We ran DFT-PBEsol on SrNa4CS (P-6m2) and found that its calculated bandgap is 0.00 eV.
We ran DFT-PBEsol on a two-dimensional crystal of Ti2Te2P and found that its calculated bandgap is 0.00 eV.
We ran DFT (LDA) on Tl2InCl3 (Cmmm) (on the lattice of Tl2InBr3) and found that its calculated bandgap is 1.56 eV.
We ran DFT-PBE on GaScSi2O7 (C2) (external pressure of 10 GPa) and found that its calculated bandgap is 4.55 eV.
When Zn2Hg2MgO5 (C2/m) is calculated with DFT-PBEsol, the calculated bandgap is 0.00 eV.
Measurements on GeO2 (rutile, P42/mnm) find a band gap of 4.68 eV (10 K, optical absorption). We ran DFT-PBE on cristobalite-type germanium oxide (P41212) and found that its calculated bandgap is 3.25 eV.
We ran DFT-r2SCAN on HfZrO4 (Pc) (-1% uniaxial strain along [100]) and found that its calculated bandgap is 4.36 eV.
When Ge3Si (P-3m1) (under uniaxial strain of +1.6% in the [0001] direction) is calculated with DFT-HSE06, the calculated bandgap is 0.72 eV.